Simulation summary

Bi3SbSeTe5 (Pm), 2D slab, 1 layer by PBE+D3(BJ) => formation energy per atom -0.13 eV atom⁻¹
Li4BaSe2I2 (P4/mmm), chlorine substitutional on selenium, 12.5% Cl by PBEsol (remark: doubtful) => total spin moment m_s of the cell 0.015 μ_B, largest single-site spin moment (m_max) 0.001 μ_B
(001) fcc Ni surface, 8.7 Å film by WC => magnetic moment 0.66 μB per atom
MgZnSi2P3N (P1) by PBE => CBM effective mass 0.29 mₑ
Ga2AlAs3 (P3m1), (11-20) surface, 6.0 Å film by PBEsol => IP 5.15 eV
TiNbGe2Si2 (C2) by r2SCAN => density of states within about 0.2 eV of the Fermi energy 0.263 states/eV per atom
ZrGeTe4 (Cmc21) by HSE06@PBE => calculated energy band gap 0.90 eV; vs experimental value: optical gap 0.5 eV (roughly, an indirect gap, at room temperature, from a Tauc plot, on bulk flakes)
ordered In0.5Al0.5P0.5As0.5 (Pm), tin substitutional on arsenic (site 2 of 3), 1 in 6 by LDA (remark: doubtful: it includes the strain energy of another functional's geometry) => energy of substitution 1.84 eV
CdI2-type FeI2, 2D slab, 3 layers by rVV10 => density of states within about 0.2 eV of the Fermi energy 1.139 states/eV per atom, spin polarization P close to the Fermi level -97.47 %, largest single-site spin moment (m_max) 3.383 μ_B
NbSnS2Se2 (P3m1), neutral sulfur self-interstitial, 24-atom cell by LDA => density of states within about 0.4 eV of the Fermi energy 0.280 states/eV per atom
(110) fluorite-type NiSi2 surface, 9.6 Å film by PBEsol (remark: doubtful: it includes the strain energy of another functional's geometry) => surface formation energy 1.44 J m⁻²
3R-WS2 by PBE+D3(BJ) => volume per atom 17.4 Å³ per atom; vs experimental value: volume 17.74 Å³/atom (diffraction)
ZnGaAlO4 (Imma), lithium substitutional on zinc, 1 in 4 by PBEsol => calculated largest spacing between adjacent energy levels near the Fermi level 3.466 eV, calculated E_LUMO − E_HOMO 0.000 eV
dhcp K (P63/mmc), (10-10) surface, 12.2 Å film by r2SCAN (remark: doubtful: it includes the strain energy of another functional's geometry) => surface formation energy 0.12 J m⁻²; vs experimental value: K (bcc, Im-3m): mean surface energy 0.149 J/m²
ordered GaTe0.5Se0.5, 2D slab by revPBE+D3(BJ) (remark: doubtful) => EA 3.84 eV
HfNbC2 (P3m1), silicon substitutional on carbon, 1 in 18 by PBEsol => density of states within about 0.4 eV of the Fermi energy 0.379 states/eV per atom
ordered Ga0.25Al0.75N (C222), neutral nitrogen vacancy (next to 2 Al and 2 Ga), under -2.4% of biaxial strain in the (110) plane ({100} on the underlying cubic axes), 32-atom cell by PBEsol => avg. 1NN radial relaxation around the defect (+ outward, − inward) -0.079 Å, largest host-atom relaxation distance 0.170 Å
LiH (R-3m), under -2.4% of biaxial strain in the (111) plane by PBEsol => calculated largest spacing between adjacent energy levels near the Fermi level 2.679 eV, calculated E_LUMO − E_HOMO 2.679 eV
(11-20) AlInO3 surface (R3c), 5.2 Å film by MACE-MPA-0 (machine-learned potential) => surface formation energy 1.12 J m⁻²
Li6LaYBi4 (P2/m) by PW91 => calculated E_LUMO − E_HOMO 0.000 eV
Ti3C2Ge (P63/mmc), antimony substitutional on germanium, 1 in 8 by PBEsol => density of states within about 0.4 eV of the Fermi energy 0.314 states/eV per atom
YAgMg (P31m) by r2SCAN => cell length a 7.099 Å, cell parameter along the c axis 4.833 Å
(001) α-cristobalite SiO2 surface, 10.7 Å film by PBE => EA 4.50 eV; vs experimental value: SiO2 (amorphous): electron affinity 0.9 eV (300 K, approximate)
rock-salt RbBr (Fm-3m), neutral Br interstitial, 32-atom cell by PBEsol => largest host-atom relaxation distance 0.340 Å
Sn3S2Se4, iron substitutional on tin (next to 3 S and 3 Se) in a sheet, 1 in 9 by PBE => energy of substitution 0.70 eV
NbN (I41md), (110) surface, 17.5 Å film by PBE => EA 2.62 eV
Bi2Te2S (R-3m), 2D slab, 3 layers by HSE06@PBE => EA 4.45 eV
ordered Zr1.5Hf0.5CrN3 (P-62m) by PBE => magnetic moment 0.21 μB per atom
beta-GaS, 2D slab, 4 layers by PBE+D3(BJ) => avg. NN distance r_NN 2.356 Å, thickness excluding van der Waals radii 27.94 Å, mean interlayer distance 7.758 Å
ordered GaTe0.25Se0.5S0.25 (P3m1), bismuth substitutional on tellurium, 1 in 4 by PBE+D3(BJ) (remark: doubtful: the moment doesn't fit the electron count, so bands are partly filled on this k-mesh) => total spin moment m_s of the cell 0.555 μ_B, largest single-site spin moment (m_max) 0.101 μ_B
KNaBaSnO4 (P-1) by PBE+D3(BJ) (remark: doubtful) => reciprocal of the direction-averaged inverse hole effective mass 1.503 mₑ
CrNbC2 (P-6m2) by PBE => formation energy per atom -0.05 eV atom⁻¹